First-principles data

With HSE06, we obtain for monoclinic Lu$_2$SiO$_5$ (space group P2$_1$/c) a computed band gap E$_g$ of 6.35 eV. Experiment gives Lu2SiO5 (C2/c) an optical gap of 6.6 eV (8 K).

With HSE06, we obtain for orthorhombic BaCdZnAs$_2$ (space group Cmme) a computed band gap E$_g$ of 0.40 eV.

Calculations on KSrHfTaN4 (space group P4/nmm) with HSE06 yield a computed band gap E$_g$ of 1.73 eV.

With an optimally tuned hybrid with spin-orbit coupling, we obtain for tetragonal CuBe$_2$GaTe$_4$ (space group I$\bar{4}$2m) a computed band gap E$_g$ of 1.51 eV.

Calculations on ZrCuSiAs-type LaZnAsO (space group P4/nmm) with HSE06 yield a computed band gap E$_g$ of 1.32 eV. Experimentally, it has a band gap of 1.5 eV (tetragonal ZrCuSiAs-type, quoted from earlier work).

With HSE06, we obtain for BaClF (space group Pnma) a computed band gap E$_g$ of 7.18 eV.

With DD-r²SCANH with spin-orbit coupling, we obtain for rhombohedral Ba$_8$Ga$_4$HfTiTe$_2$O$_{24}$ (space group R$\bar{3}$m) a computed band gap E$_g$ of 4.55 eV.

Calculations on monoclinic Mg$_3$In$_2$O$_6$ (space group C2/m) with HSE06 yield a computed band gap E$_g$ of 4.11 eV.

With G0W0 with spin-orbit coupling, we obtain for triclinic Bi$_6$As$_{10}$O$_{23}$ (space group P1) a computed band gap E$_g$ of 3.18 eV.

With r²SCAN, we obtain for tetragonal Cu$_4$PSe$_4$I (space group I$\bar{4}$) a computed band gap E$_g$ of 0.40 eV.

With HSE06, we obtain for BaSi(BO3)2 (space group R-3c) a computed band gap E$_g$ of 6.74 eV.

Calculations on NaNbO3 (space group R3c) with HSE06 yield a computed band gap E$_g$ of 4.29 eV. In the lab, NaNbO3 (Pbcm) shows a band gap of 3.4 eV (approximate typical value).

With r²SCAN+rVV10, we obtain for rhombohedral Na$_2$Ba$_3$HgPo$_2$Te$_2$ (space group R$\bar{3}$m) a computed band gap E$_g$ of 1.39 eV.

Calculations on monoclinic Sr$_6$Sn$_2$O (space group P2$_1$/c) with HSE06 yield a computed band gap E$_g$ of 0.47 eV.

With HSE06, we obtain for cubic CaCu$_3$O$_4$ (space group Pm$\bar{3}$n) a computed band gap E$_g$ of 2.38 eV.

With HSE06, we obtain for trigonal Ca$_6$C$_9$H$_9$I$_2$Br$_{10}$ (space group P$\bar{3}$) a computed band gap E$_g$ of 3.25 eV.

With DD-r²SCANH with spin-orbit coupling, we obtain for Mg5PtV12O36 (space group P-1) a computed band gap E$_g$ of 2.34 eV.

With HSE06, we obtain for apatite Ca$_5$(PO$_4$)$_3$F a computed band gap E$_g$ of 7.48 eV.

With r²SCAN, we obtain for tetragonal Cu$_2$ZnSe$_2$ (space group P$\bar{4}$m2) a computed band gap E$_g$ of 0.00 eV.

With HSE06+D3, we obtain for monoclinic Hg$_2$SO$_3$F$_4$ (space group P2$_1$) a computed band gap E$_g$ of 2.60 eV.

Calculations on Ge3Se5F2 (space group P21) with HSE06+D3 yield a computed band gap E$_g$ of 2.29 eV.

With HSE06, we obtain for tetragonal Cs$_4$Li$_3$TaAs$_4$ (space group I$\bar{4}$2m) a computed band gap E$_g$ of 1.76 eV.

With HSE06, we obtain for Zn3MoN4 (space group P-43m) a computed band gap E$_g$ of 2.59 eV.

Calculations on Al2BiTe4 (space group P4/nnc) with r²SCAN+rVV10 yield a computed band gap E$_g$ of 1.82 eV.

With DD-RSH-CAM with spin-orbit coupling, we obtain for monoclinic Li$_2$Sr$_3$CaY$_2$Mg$_{10}$N$_{12}$ (space group C2/m) a computed band gap E$_g$ of 3.69 eV.

Calculations on cubic Cs$_2$Pb$_2$O$_3$ (space group I2$_1$3) with r²SCAN+rVV10 yield a computed band gap E$_g$ of 1.99 eV.

With r²SCAN+rVV10, we obtain for tetragonal BaCaSb (space group I4/mmm) a computed band gap E$_g$ of 0.00 eV.

With HSE06, we obtain for Ba39RuO40 (space group P4/m) a computed band gap E$_g$ of 1.69 eV.

Calculations on PbBi30TcSe40S8 (space group P1) with r²SCAN+rVV10 yield a computed band gap E$_g$ of 0.45 eV.

With HSE06 with spin-orbit coupling, we obtain for tetragonal NaBiSe$_2$ (space group I4$_1$/amd) a computed band gap E$_g$ of 0.06 eV.

With r²SCAN, we obtain for TaMo2Ga2B4 (space group Immm) a computed band gap E$_g$ of 0.00 eV.

With an optimally tuned hybrid with spin-orbit coupling, we obtain for Ba6Cd2As2S5 (space group R-3m) a computed band gap E$_g$ of 1.63 eV.